DFT results

Q: What does DFT-LDA give for ordered W0.25Mo0.75 (P2/m, No. 10)?
A: The average DOS within approximately ±0.2 eV of the Fermi level is 0.581 states/eV per atom and the mean Fermi velocity ⟨vF⟩ is 7.086 10⁵ m/s.

Task: estimate the DFT (PBE) result for A15 Ta3Si (-1.5% [110] uniaxial strain).
Answer: D_calc 14.14 g/cm^3, mean NN distance 2.626 Å, shortest Ta nearest-neighbour distance 2.547 Å, first-shell Ta bond distance (max.) 3.160 Å and average transverse strain 0.535 %
As measured, unstrained Ta3Si (PTi3 type, P42/n) has a density of 14.11 g/cm³.

Task: estimate the DFT (PBE) result for Ba2ZrSnO6 (P4/mmm, No. 123).
Answer: D_calc 6.460 g/cm^3, mean NN distance 2.275 Å, cell length a 5.939 Å, c-axis lattice parameter 4.231 Å and average Sn-site bond length (6 nearest neighbors) 2.101 Å

Q: What does DFT (PBEsol) give for Al3PSb2 (Imm2, No. 44)?
A: The heat of formation is -0.23 eV per atom.

Q: What does DFT (PBE) give for FeCoNi2 (Pmm2, No. 25) (-1% [001] uniaxial strain)?
A: The first-shell Ni bond distance (max.) is 2.564 Å and the average transverse strain is 0.291 %.

Task: estimate the PET-OMat-S (machine-learned potential) result for L12 NbRh3.
Answer: bulk modulus K 240 GPa

Q: What does DFT (PBE) give for HfTaTi2Si4 (Pmm2) (at 3 GPa)?
A: The first-shell Ti bond distance (max.) is 2.899 Å and the volume strain εV is -2.559 %.

Task: estimate the SevenNet-0 (machine-learned potential) result for lithium aluminum tetrafluoride (R-3m, No. 166).
Answer: heat of formation -3.06 eV per atom

Q: What does SevenNet-l3i5 (machine-learned potential) give for anatase titanium(IV) oxide?
A: The volume is 11.7 A^3/atom.
In experiments on it, the volume is 11.37 Å³/atom (298 K, diffraction).

Task: estimate the HSE06@PBE result for thortveitite-type In2Ge2O7 (C2/m) (+5.4% shear strain between [100] and [010]).
Answer: calculated minimum direct energy gap 3.732 eV
In the lab, unstrained In2Ge2O7 (C2/m) shows a band gap of 4.43 eV.

Q: What does DFT (PBE) give for In3PAs2 (P3m1, No. 156) (remark: doubtful)?
A: The Voigt–Reuss–Hill shear modulus is 24.59 GPa, the VRH Young's modulus is 63.72 GPa, the C11 is 88.22 GPa, the C12 is 39.11 GPa, the C13 is 28.16 GPa and the C33 is 100.4 GPa.

Q: What does HSE06@PBE give for ordered Ag2Se0.5Te0.5 (Pc, No. 7) (at 0.5 GPa) (remark: doubtful: the k-points may have missed a band edge, or a crossing of bands)?
A: The calculated VBM–CBM gap is 0.23 eV.

Q: What does DFT-LDA give for wurtzite magnesium telluride ((0001)-plane biaxial strain: -1.2%)?
A: The volume is 32.7 A^3/atom.
Experiment gives unstrained MgTe (P63mc) a volume of 33.00 Å³/atom (diffraction).

Task: estimate the SevenNet-0 (machine-learned potential) result for In3B5C (Amm2, No. 38) (remark: doubtful: it relaxed to a cell whose proportions differ from the given one's by over 8%).
Answer: heat of formation 0.49 eV per atom

Q: What does r2SCAN meta-GGA give for ordered In0.875Al0.125As (Pmm2, No. 25)?
A: The first-shell As bond distance (max.) is 2.660 Å.

Task: estimate the PET-MAD-S 1.6 (machine-learned potential) result for B2AlP2As (P3m1, No. 156).
Answer: Voigt–Reuss–Hill shear modulus 87.14 GPa, VRH Young's modulus 207.0 GPa, C11 221.2 GPa, C12 38.78 GPa, C13 46.24 GPa and C33 300.8 GPa

Task: estimate the DFT-LDA result for Sn2ZrTiO6 (P4mm).
Answer: min. optical phonon freq. at Γ (imag. as negative) -74.56 cm^-1, mean high-frequency relative permittivity 7.147 and zero-frequency electronic refractive index (directional average) 2.673

Q: What does DFT-LDA give for ordered W0.5Mo0.5STe (P-6m2, No. 187)?
A: The volume is 20.3 A^3/atom.

Task: estimate the MACE-MPA-0 (machine-learned potential) result for AuAgMg2 (Fm-3m, No. 225).
Answer: Voigt–Reuss–Hill shear modulus 26.22 GPa, VRH Young's modulus 69.47 GPa, C11 81.27 GPa, C12 58.53 GPa, C44 45.38 GPa and ν (Hill average) 0.325

Q: What does MACE-MPA-0 (machine-learned potential) give for metallic rhodium (P6_3/mmc, No. 194)?
A: The min. optical phonon freq. at Γ (imag. as negative) is 94.00 cm^-1.

Task: estimate the PET-OMat-S+D3(BJ) (machine-learned potential) result for GaAl6As7 (I-4m2, No. 119).
Answer: bulk modulus K 72 GPa

Q: What does vdW-DF-cx give for ordered KCl0.8I0.2 (R-3m, No. 166) (at 1 GPa)?
A: The volume is 31.9 A^3/atom.

Task: estimate the PET-OMat-S (machine-learned potential) result for ilmenite-type MnSnO3 (R-3) (+0.75% uniaxial strain along [1-100]).
Answer: total energy per atom referenced to zero strain 0.353 meV/atom and uniaxial stress (tension positive) 1.259 GPa

Q: What does HSE06@PBE give for Al5P4Bi (I-4, No. 82)?
A: The calculated VBM–CBM gap is 1.89 eV.

Q: What does PBE+D3(BJ) give for SnHgSe2 (P-6m2)?
A: The D_calc is 6.038 g/cm^3, the mean NN distance is 2.695 Å, the cell length a is 4.280 Å, the c-axis lattice parameter is 16.54 Å and the average Sn-site bond length (3 nearest neighbors) is 2.816 Å.

Q: What does DFT-LDA give for B2 RuTa?
A: The average DOS within approximately ±0.2 eV of the Fermi level is 1.565 states/eV per atom and the mean Fermi velocity ⟨vF⟩ is 3.336 10⁵ m/s.

Task: estimate the r2SCAN+rVV10 result for τ-MnAl (P4/mmm).
Answer: average DOS within approximately ±0.2 eV of the Fermi level 0.514 states/eV per atom, mean Fermi velocity ⟨vF⟩ 5.097 10⁵ m/s, near-EF spin polarization -46.84 % and highest spin magnetic moment among all atomic sites 2.756 μB
In experiments on MnAl (τ, P4/mmm), the ordered moment is 1.94 μB (for Mn).

Q: What does HSE06@PBE give for Na3SbS4 (I-43m) (+4.5% shear strain between [001] and [110])?
A: The calculated minimum direct energy gap is 2.965 eV.

Q: What does r2SCAN meta-GGA give for Au3PS3 (R3c, No. 161)?
A: The hole effective mass (harmonic mean over directions) is 1.153 mₑ.

Q: What does PET-OMat-S (machine-learned potential) give for ZrMoGeSi3 (Amm2, No. 38)?
A: The Voigt–Reuss–Hill shear modulus is 91.77 GPa and the VRH Young's modulus is 226.5 GPa.

Task: estimate the MACE-MPA-0 (machine-learned potential) result for TiWN2 (R-3m, No. 166) (fixed TiNbN2 cell) (remark: without LO-TO splitting).
Answer: highest-frequency Γ mode without LO–TO splitting 425 cm^-1

Q: What does LDA (VWN) give for MnBi2P2I2 (R-3m, No. 166)?
A: The highest spin magnetic moment among all atomic sites is 4.089 μB.